Simulation summary

SevenNet-0 (machine-learned potential) gives CaHgIn₂F₁₀ [P1̄] a heat of formation of -2.50 eV atom⁻¹.
HSE06+D3 predicts that LaBrI₂ [Cmcm] (+1.5% isotropic strain within the (010) plane) has a minimum optical phonon frequency ω_min at the Γ point (imaginary modes negative) of 44.37 cm⁻¹.
hybrid DFT (HSE06) gives KTaO₃ [Amm2] a theoretical bandgap energy of 3.52 eV. In experiments on KTaO3 (perovskite, Pm-3m), the band gap is 3.6 eV.
DFT (PBEsol) predicts that CdGa₂Se₄ [P4̄2m] (at the lattice parameters of MgGa₂Se₄) (remark: without LO-TO splitting) has a maximum zone-center phonon frequency (no LO-TO splitting) of 266 cm⁻¹. Measurements on unstrained CdGa2Se4 (I-4) find a highest zone-centre phonon of 257 cm⁻¹ (single crystal, room-temperature Raman).